Calculated properties

Au$_3$CuSn$_4$ (P$\bar{3}$m1), substitutional Bi on the Sn site ($\mathrm{Bi_{Sn}}$) (site 1 of 4), site fraction 1/24 | PBEsol | density of electronic states g(E) within roughly 0.4 eV on either side of the Fermi level 0.358 states/eV per atom
Au$_6$Ag$_5$In (Immm) | PET-MAD-S 1.6 (machine-learned potential) | lowest optical phonon frequency at Γ (imaginary shown as negative) 48.03 cm⁻¹
Ba$_6$Se$_4$S (C2/m) | B3LYP (remark: doubtful: it includes the strain energy of another functional's geometry) | ΔE$_{mix}$ vs. C2/m Ba$_6$S$_5$ and C2/m Ba$_6$Se$_5$ 2.955 meV/atom
IrWO$_5$ (Amm2), neutral Ir vacancy defect ($\mathrm{Vac_{Ir}}$), 28-atom supercell, referenced to the pure elements | HSE06 (remark: doubtful: it includes the strain energy of another functional's geometry) | ΔE$_f$ 2.53 eV
BaSr$_3$Ni$_2$H$_8$ (Amm2) | RPA@r2SCAN | ΔE$_{mix}$ vs. I4/mmm Sr$_2$NiH$_4$ and I4/mmm Ba$_2$NiH$_4$ 13.37 meV/atom
Ge$_2$SnSiC$_6$ (Cm) | r2SCAN | ρ$_{calc}$ 5.510 g/cm3 | avg. NN distance r$_{NN}$ 1.757 Å | lattice parameter along the a axis 17.18 Å | length of lattice vector b 2.833 Å | cell parameter along the c axis 4.650 Å | conventional unit cell angle β 104.0 deg
LaAg$_3$Sb$_2$(10$\bar{1}$0) (P$\bar{3}$m1), film 16.0 angstroms in thickness | HSE06 (remark: doubtful: it includes the strain energy of another functional's geometry) | surface formation energy 0.75 J/m^2
Ga$_6$P$_5$As(10$\bar{1}$0) (P31m), film 5.8 angstroms in thickness | HISS | calculated direct band gap 2.378 eV
Fe$_4$Co$_3$NiPt$_4$ (Imm2) | r2SCAN | formation energy per atom -0.20 eV/atom
BaAg2Ge2 (Fmmm) | PET-MAD-S 1.6 (machine-learned potential) | average volume per atom 22.8 Å³ per atom [measured: BaAg2Ge2 (I4/mmm): volume 22.42 Å³/atom (diffraction)]
Ti4Mo (P21/m), (010) surface, 8.7 Å film | HSE06 | E$_{vac}$ − E$_F$ 4.23 eV
Hf$_2$TaNi(110) (P4/mmm), film 13.2 angstroms in thickness | vdW-DF3-opt1 (remark: doubtful: it includes the strain energy of another functional's geometry) | surface formation energy 2.09 J/m^2
TiNbGe(10$\bar{1}$0) (P$\bar{6}$2m), film 11.9 angstroms in thickness | r2SCAN | avg. NN distance r$_{NN}$ 2.605 Å | distance between the top and bottom atomic planes of the slab 10.34 Å | minimum nearest-neighbour distance 2.523 Å
BaCuTeO$_6$ (P312) | PBEsol (remark: without LO-TO splitting) | ω$_{max}$(Γ) 663 cm⁻¹
ScZr$_4$N$_5$(110) (I4/m), film 10.1 angstroms in thickness | PBEsol | surface formation energy 2.46 J/m^2
Zr$_2$S$_3$Se, substitutional Cl on the S site ($\mathrm{Cl_{S}}$) (site 1 of 3) in a sheet, site fraction 1/18 | optPBE-vdW (remark: doubtful: it includes the strain energy of another functional's geometry) | substitution energy E$_{sub}$ -0.39 eV
Nb$_6$IrSn (Pm$\bar{3}$), substitutional Zn on the Sn site ($\mathrm{Zn_{Sn}}$), site fraction 1/4 | vdW-DF3-opt2 (remark: doubtful: it includes the strain energy of another functional's geometry) | substitution energy E$_{sub}$ 0.12 eV
YCu2AlGa (Fmm2) | MS0 | average volume per atom 16.9 Å³ per atom
Sc$_3$Ni$_2$In$_4$ (P$\bar{6}$), neutral Ni vacancy defect ($\mathrm{Vac_{Ni}}$) (9-fold site), 27-atom supercell, referenced to the pure elements | BEEF-vdW (remark: doubtful: it includes the strain energy of another functional's geometry) | ΔE$_f$ 1.65 eV
Ti$_2$PdSi$_2$(100) (P4/mbm), film 12.4 angstroms in thickness | optB88-vdW | density of electronic states g(E) within roughly 0.2 eV on either side of the Fermi level 0.752 states/eV per atom
Sn3Ge7C2 (Cm) | SCAN+rVV10 | density of electronic states g(E) within roughly 0.4 eV on either side of the Fermi level 0.162 states/eV per atom
L12 Ni3Fe (Pm-3m), Cd substituting for Ni, 1 in 24 | PBEsol | density of electronic states g(E) within roughly 0.4 eV on either side of the Fermi level 0.909 states/eV per atom | degree of spin polarisation around E$_F$ -61.60 % | largest local spin magnetic moment μ$_{spin}$ 2.830 Bohr magnetons
HfIrCu$_4$ (F$\bar{4}$3m), substitutional Ta on the Hf site ($\mathrm{Ta_{Hf}}$), site fraction 1/4 | BEEF-vdW | substitution energy E$_{sub}$ 0.82 eV
Y$_3$PSbAs (C2/m) | PET-OMAD-S (machine-learned potential) | transverse sound velocity v$_t$ of the polycrystalline aggregate 2.853 km s⁻¹ | θ$_D$ from elastic constants 323.8 K